Computed values

Compound & Space group & Case & lab value & Theory & Remark & Result \\
\hline
NbWS3Se & P1 & neutral Nb-on-W antisite (next to 3 S and 3 Se), 24-atom cell, from the pure elements & - & vdW-DF-cx & doubtful: it includes the strain energy of another functional's geometry & E$_f$ -0.92 eV \\
AgGaSSe(010) surface & Cc & 8.2 Å thick layer & - & r²SCAN+rVV10 & - & ionization potential (IP) 5.93 eV \\
β-nickel monoaluminide(110) surface & - & 12.2 Å thick layer & - & DFT (LDA) & - & DOS near E$_F$ (about ±0.2 eV) 0.438 states/eV per atom \\
B2 potassium iodide & - & - & KI (Fm-3m): formation enthalpy -327.9 kJ/mol (compiled standard enthalpy) & DFT-r2SCAN & doubtful: it includes the strain energy of another functional's geometry & formation energy per atom -1.76 eV per atom \\
MgZnSe$_2$ & P3m1 & - & - & DFT (LDA) & - & harmonic average of the effective mass of holes over crystal directions 0.312 m_e \\
Au$_2$Cu(0001) surface & P-3m1 & 13.2 Å thick layer & - & PW91 & - & surface formation energy 0.84 J/m^2 \\
Li2CdSnS4 & Pmn21 & - & volume 22.48 Å³/atom (296 K, diffraction) & DFT-PBEsol & - & atomic volume 22.3 A^3/atom \\
orthorhombic germanium(II) sulfide & Pnma & atomically thin sheet, 2 ML & GeS (Pnma): electron affinity 4.11 eV (photoemission ionisation energy minus band gap) & DFT-r2SCAN & - & electron affinity (EA) 3.44 eV \\
TaWS$_4$ & P-6m2 & neutral W monovacancy, 24-atom supercell, referenced to the pure elements & - & rev-vdW-DF2 & - & E$_f$ 6.06 eV \\
SnPtSe$_2$S$_2$ & - & atomically thin sheet & - & rev-vdW-DF2 & - & ionization potential (IP) 5.71 eV \\
dimanganese arsenide & P4/nmm & - & a = 3.76, c = 6.27 Å (Cu2Sb type) & DFT-PBEsol & - & lattice parameter a 3.555 angstrom; unit cell dimension c 6.250 angstrom; calculated density 7.769 g/cm³; avg. NN distance r$_{NN}$ 2.407 angstrom; minimum distance between any two atoms 2.399 angstrom \\
Zn3In2S6 & P3m1 & Li substituting for Zn (site 3 of 3), 1 in 9 & - & rev-vdW-DF2 & - & substitutional energy -1.03 eV \\